First-principles data

crystal & space group & functional & result & expt. \\
\hline
NaAgF4 & I4/mcm & r2SCAN+rVV10 & ΔE$_f$ -1.91 eV atom⁻¹ & - \\
Ir3Se3BrCl2 & P-1 & r2SCAN+rVV10 & net spin moment 0.00 Bohr magnetons per atom & - \\
BiCuSe$_2$ & #166 & r²SCAN & net spin moment 0.00 Bohr magnetons per atom & - \\
dimanganese phosphide & #62 & r²SCAN & volumetric mass density 6.50 g/cm3; cohesive energy (E$_{coh}$) 3.83 eV atom⁻¹; DOS at the Fermi level 0.249 per eV per atom & Mn2P (phase not stated): density 6.32 g/cm³ (hexagonal) \\
K$_2$CrIr$_3$As$_4$ & #21 & r²SCAN & volumetric mass density 7.64 g/cm3; signed distance to the hull of all other phases (positive above) 24 meV atom⁻¹; cohesive energy (E$_{coh}$) 4.29 eV atom⁻¹; DOS at the Fermi level 0.33 per eV per atom & - \\
MnPtCl$_6$ & #148 & r²SCAN & highest magnetic moment on any atom 4.36 μ_B; saturation magnetisation μ_0M_s 0.00 T; energy change from FM to the most stable non-FM ordering -10.8 meV per magnetic atom & - \\
SrRe$_2$N$_4$ & #35 & r2SCAN with spin-orbit coupling & VB-edge spin splitting Δ$_v$ from r2SCAN 0.000 meV; Rashba spin-orbit coupling strength at the top of the valence band in r2SCAN 0.01 eV Å; CB-edge spin splitting Δ$_c$ from r2SCAN 4 meV; valley splitting energy at the top of the valence band with the r2SCAN meta-GGA 0.000 meV & - \\
LaTaO4 & Cmc21 & r²SCAN & atomic volume 13.7 Å3/atom & volume 13.61 Å³/atom (diffraction) \\
NH$_4$SF$_3$ & #1 & r2SCAN+D4 & theoretical band gap 2.89 eV & - \\
Zr4Ti5Al3 & P-6m2 & r²SCAN & volumetric mass density 5.02 g/cm3; signed distance to the hull of all other phases (positive above) 77 meV atom⁻¹; cohesive energy (E$_{coh}$) 4.97 eV atom⁻¹; DOS at the Fermi level 0.83 per eV per atom & - \\
Pd$_4$InSb$_{12}$ & #204 & r²SCAN & net spin moment 0.00 Bohr magnetons per atom & - \\
BaZn$_2$(BO$_3$)$_2$ & #19 & G₀W₀@r2SCAN & theoretical E$_g$,dir − E$_g$ (G0W0, no excitonic effects) 0.12 eV & - \\
YbNiH & Cmcm & GGA-PBE & atomic volume 14.2 Å3/atom & - \\
TlCuSe & #129 & HSE & theoretical smallest direct gap 1.49 eV & - \\
CoCu$_2$Al$_2$ & #139 & r²SCAN & highest magnetic moment on any atom 0.79 μ_B; saturation magnetisation μ_0M_s 0.00 T; absolute value of the spin polarization at E$_F$ 0.0 %; energy change from FM to the most stable non-FM ordering -8.4 meV per magnetic atom & - \\
Ge$_2$Te$_3$ & #146 & r2SCAN+rVV10 & volumetric mass density 3.64 g/cm3; signed distance to the hull of all other phases (positive above) 76 meV atom⁻¹; cohesive energy (E$_{coh}$) 3.11 eV atom⁻¹ & - \\